Cu₂O₂Sr (space group I4₁/amd, tetragonal) by r²SCAN => lattice parameter a 5.457 Å, c 9.843 Å; vs expt.: a = 5.48, c = 9.82 Å
Si (space group C2/m, monoclinic), neutral O at an interstitial site (Oᵢ), 54-atom simulation cell, with respect to the elemental phases by HSE (remark: doubtful: it includes the strain energy of another functional's geometry) => defect formation enthalpy ΔHf -3.29 eV
Ca₃Ga₃Ge₂Mn (space group P6̄2m, hexagonal), (101̄0) slab, slab thickness = 6.0 Å by HSE => E_vac − EF 3.26 eV
NbIr (space group P4/mmm), (101) surface, 6.9 Å film by r2SCAN+SOC (remark: doubtful: the cells may differ in a second way, such as a distortion that only some of them made, so their differences needn't come from the stated change) => DOS near EF (about ±0.2 eV) 0.971 states/eV per atom